Simulation summary

- hexagonal close-packed Re: r2SCAN meta-GGA volume 14.7 Å³/atom; vs experimental value: volume = 14.71 Å³/atom (diffraction)
- Na₂Zn₃(SeO₃)₄ [C2/c]: DFT (PBE) volume 15.3 Å³/atom; vs experimental value: volume = 14.16 Å³/atom (293 K, diffraction)
- YCu2 [Imma]: HSEsol volume 17.5 Å³/atom; vs experimental value: volume = 18.07 Å³/atom (diffraction)
- Cs₂SnI₆ double perovskite: HSE06 hybrid DFT volume 47.4 Å³/atom; vs experimental value: volume = 43.67 Å³/atom (293 K, diffraction)
- HoPt₃ [Pm-3m]: vdW-DF2 volume 19.2 Å³/atom; vs experimental value: volume = 16.71 Å³/atom (diffraction)
- brucite (Mg(OH)₂): SCAN volume 7.9 Å³/atom; vs experimental value: volume = 8.15 Å³/atom (diffraction)
- β-GeS2 [P21/c]: r2SCAN meta-GGA volume 28.0 Å³/atom; vs experimental value: volume = 25.78 Å³/atom (diffraction)
- Tl₄PbTe₃ [I4/mcm]: LAK volume 37.4 Å³/atom; vs experimental value: volume = 31.96 Å³/atom (diffraction)